DFT (PBEsol) predicts that Sn5Se5S (Cm) has a volume per atom of 26.4 Å3/atom.
Experiment gives C4H4FN3O (P21/c) a volume of 9.46 Å³/atom (150 K, diffraction). rVV10 predicts that C4H4FN3O (P21/c) has a volume per atom of 9.3 Å3/atom.